First-principles data

Calculations on vacancy-ordered double perovskite rubidium hexabromostannate in Fm-3m, #225 with LAK yield a lattice parameter along the a axis of 10.709 Å. Experiment gives it a = 10.6 Å (J1_1 (K2PtCl6 type), diffraction). With DFT (r2SCAN), we obtain for potassium ferrite (KFeO2) in Pbca, #61 a crystal cohesive energy of 4.60 eV per atom. Calculations on gamma-cesium lead iodide in Pnma, #62 with DFT (LDA) yield a formation enthalpy of -1.0 eV per atom. As measured, it has a formation enthalpy of -538.9 kJ/mol (solution calorimetry in DMSO). With r2SCANh, we obtain for manganese phosphorus triselenide (MnPSe3) in R-3, #148 a lattice parameter along the a axis of 6.397 Å and a length of lattice vector c of 20.998 Å. In the lab, it shows a = 6.387, c = 19.996 Å (rhombohedral layered van der Waals, hexagonal setting, diffraction). With r2SCAN+rVV10, we obtain for alpha-manganese sulfate a calculated smallest direct gap of 3.69 eV. Calculations on paraelectric antimony sulfoiodide in Pnma, #62 with PBE+D3 yield a lattice parameter along the a axis of 8.447 Å, a lattice constant b of 4.061 Å and a length of lattice vector c of 10.106 Å. As measured, it has a = 8.52, b = 4.1, c = 10.13 Å (diffraction, on the paper's own axes). With HSE06+D3, we obtain for tetragonal spinel lithium zinc niobate a lattice parameter along the a axis of 6.020 Å and a length of lattice vector c of 8.289 Å. Measurements on it find a = 6.082, c = 8.403 Å (spinel). Calculations on nickel orthosilicate (Ni2SiO4) in Fd-3m, #227 with r2SCAN0 yield a mean atomic volume of 9 Å^3/atom. Experiment gives it a volume of 9.30 Å³/atom (296 K, diffraction).